Calculated properties

## Ni2GeSi in Pmn21, (010) surface, 10.7 Å film
DFT-PBE results
surface formation energy: 1.64 J/m2

## trigonal Al2Ga4As5Sb in P3m1, neutral As interstitial, 36 atoms/cell
DFT-PBE results
largest displacement of a host atom: 1.722 Å

## trigonal CuAl2 in P-3m1, substitutional Sn impurity at the Al site, +2% (0001) biaxial strain ({111} of the parent cubic lattice), 1 out of 18 replaced
DFT-PBEsol results
DOS within ~0.4 eV of EF: 0.286 states/eV per atom

## orthorhombic Si7Sb in Amm2, intermediate defect pair
DFT-r2SCAN results
defect pairing energy (negative when pairing is favourable): 0.166 eV

## VO2(R), (100) face, 4.6-Å-thick slab
DFT-PBE results
E_vac − EF: 5.53 eV
observed: VO2 (P21/c): work function = 4.81 eV

## (100)-oriented monoclinic NiCoB2 surface in C2/m, 7.2-Å-thick slab
DFT-PBE results
calculated energy gap: 0.00 eV

## trigonal PtGeSb2Te5 in P3m1
rev-vdW-DF2 results
DOS within ~0.4 eV of EF: 0.533 states/eV per atom

## (110)-oriented zinc-blende CdO surface, 7.3-Å-thick slab
DFT-PBE results
valence band maximum below the vacuum level: 5.68 eV

## (10-10)-oriented wurtzite MgTe surface, 11.9-Å-thick slab
PBE+D3(BJ) results
valence band maximum below the vacuum level: 5.77 eV

## GaAl3N4 in P3m1
HSE06@PBE results
calculated min. direct gap: 4.508 eV
observed: Al0.75Ga0.25N (alloy, wurtzite, P63mc): band gap = 5.25 eV (film, 300 K, deep-UV photoluminescence)

## wurtzite InN in P63mc, (11-20) surface, 8.8 Å film
DFT-PBEsol results
electron affinity: 5.00 eV
observed: InN (P63mc): electron affinity = 5.8 eV (approximate)

## ordered BaGe0.5Si0.5, (010)-oriented film, thickness ≈ 8 Å, indices referred to the ordered cell
DFT-PBEsol results
calculated energy gap: 0.00 eV

## (110)-oriented orthorhombic Pd2CoTi3Ge3 surface in Amm2, 3.5-Å-thick slab
DFT-PBE results
mean distance to the closest neighbouring atom: 2.422 Å
z_max − z_min of the slab's atomic positions: 2.928 Å
shortest interatomic distance: 2.206 Å

## α-GeTe in R3m, (11-20) surface, 6.3 Å film
DFT-HSE06 results
calculated energy gap: 1.00 eV
observed: bulk GeTe (R3m): optical gap = 0.5 eV

## SnPtS4 in C2/m
DFT (LDA) results
calculated energy gap: 0.46 eV

## tetragonal Ru4NbTaTi2 in P4/mmm, neutral antisite Ru on the Ta sublattice, vs. pure elements, 32 atoms/cell
DFT-r2SCAN results
remark: doubtful: it includes the strain energy of another functional's geometry
ΔEf: 0.98 eV

## YZnAsO in P4/nmm, (100) surface, 7.9 Å film
SevenNet-l3i5 (machine-learned potential) results
surface formation energy: 0.83 J/m2

## CoRh, (100)-oriented film, ~8 Å thick ({0001} of the parent hexagonal lattice), outermost Co replaced by Al
DFT-PBEsol results
E_vac − EF: 4.91 eV

## tetragonal In4NSb3 in P-4m2, substitutional Cd impurity at the In site (next to 2 N), with 12.5% cadmium
DFT-PBEsol results
lattice parameter c: 12.37 Å
average bond length at the dopant site (2 nearest neighbors): 2.460 Å
ΔV/V (per-atom volumes): -0.611 %

## ZrWN2 in P3, neutral N vacancy, 36-atom cell
DFT-PBEsol results
calculated energy separation between the highest filled and lowest empty states: 0.000 eV

## trigonal Al3NPAs in P3m1, substitutional Si impurity at the P site, site fraction 1/4
DFT-PBE results
remark: doubtful: it includes the strain energy of another functional's geometry
energy of substitution: 2.34 eV

## (001)-oriented Ni surface, 8.8-Å-thick slab
DFT-PBE results
E_vac − EF: 4.90 eV
observed: work function = 5.22 eV ((001) face)

## orthorhombic Sn3Ag7Au2 in Amm2
DFT-PBEsol results
mean atomic volume: 18.8 A^3/atom

## (001)-oriented rock-salt CsCl surface in Fm-3m, 10.3-Å-thick slab
DFT-PBEsol results
mean distance to the closest neighbouring atom: 3.419 Å
z_max − z_min of the slab's atomic positions: 6.842 Å
shortest interatomic distance: 3.418 Å

## (11-20)-oriented rhombohedral ordered Mg0.5Zn0.5O surface in R3m, 9.8-Å-thick slab
DFT (LDA) results
valence band maximum below the vacuum level: 5.83 eV

## monoclinic Ti2LiNaO4 in C2/m
DFT-PBE results
mean atomic volume: 10.1 A^3/atom

## (100)-oriented tetragonal Ni2HfSi2 surface in I4/mmm, 7.4-Å-thick slab
DFT-PBE results
E_vac − EF: 4.67 eV

## tetragonal Al3PAs2 in I-4m2, substitutional S impurity at the P site, site fraction 1/5
DFT (LDA) results
calculated largest gap near EF: 1.337 eV
calculated energy separation between the highest filled and lowest empty states: 0.000 eV

## monoclinic TiHf2S6 in C2/m, atomically thin sheet, N = 2 layers
PBE+D3(BJ) results
valence band maximum below the vacuum level: 6.13 eV

## In6P3SbAs2 in P31m
PBEsol+D3(BJ) results
calculated energy gap: 0.00 eV

## (0001)-oriented hcp Gd surface in P63/mmc, 8.5-Å-thick slab
PET-OMat-S (machine-learned potential) results
surface formation energy: 0.56 J/m2

## (11-20)-oriented rhombohedral ordered ZnSe0.5Te0.5 surface in R3m, 8.4-Å-thick slab
DFT-PBE results
valence band maximum below the vacuum level: 5.45 eV